Calculated properties

SrSnZr2O6 [P4/mmm] was studied in DFT-PBE (remark: doubtful: it includes the strain energy of another functional's geometry), where its enthalpy of formation equals -2.80 eV/atom. Within DFT-PBE, HfPtSi [F-43m] is found to have an electron effective mass of 1.07 mₑ. Within DFT-PBE, cubic GaTlMg2 [F-43m, No. 216] (remark: doubtful) is found to have an average Fermi velocity of 9.789 10⁵ m/s. Within DFT (LDA), rhombohedral PtNi [R-3m, No. 166] is found to have a magnetization M of 0.48 μB per atom. In the lab, Ni0.5Pt0.5 (alloy, Fm-3m) shows a saturation moment per atom of 0.22 μB (average moment per atom). t-ZrO2 (-2.4% (001) biaxial strain) was studied in PBE0@PBE, where its calculated Eg (direct) equals 7.077 eV. Experimentally, ZrO2 (tetragonal, P42/nmc) has a smallest direct gap of 5.87 eV (film, nanostructure, 5 nm layers in Al2O3 nanolaminate, Al2O3 absorption subtracted, optical transmission and reflection). Within HSE06@PBE, tetragonal WO3 [P4/ncc] (at 8 GPa) is found to have a calculated band gap Eg of 2.93 eV. Experiment gives WO3 (P21/c) a band gap of 2.7 eV (n-type). Within DFT-PBE, tetragonal Ni9Fe2Mn [P4/mmm, No. 123] (+1.5% (110) biaxial strain) is found to have a calculated band gap Eg of 0.00 eV. Within PET-OMat-S (machine-learned potential), TiIr2NiSi4 [Pm] (+1.12% shear strain between [100] and [010]) is found to have a total energy per atom referenced to zero strain of 0.125 meV/atom and a shear stress of 0.254 GPa. Within DFT-PBE, C14 Fe2Hf (under an applied pressure of 5 GPa) is found to have an average DOS within approximately ±0.4 eV of the Fermi level of 0.909 states/eV per atom, a spin polarization near the Fermi level of -8.37 % and a maximum local spin moment of 1.714 μ_B. BaPbZr2O6 [Amm2] was studied in SevenNet-0 (machine-learned potential), where its cell volume per atom equals 15.3 Å³ per atom. Within DFT-PBEsol, trigonal Ni3PtSi2 [P-3m1, No. 164] is found to have an average DOS within approximately ±0.2 eV of the Fermi level of 0.554 states/eV per atom. orthorhombic ordered W0.25Mo0.75S2 [Pmm2, No. 25] (-1% (010) biaxial strain) was studied in r²SCAN+D3(BJ), where its lattice parameter a equals 3.138 Å, its lattice parameter b equals 12.38 Å, its c-axis lattice parameter equals 5.434 Å, its ρ equals 5.727 g cm⁻³, its average nearest-neighbor distance equals 2.393 Å and its shortest W nearest-neighbour distance equals 2.391 Å.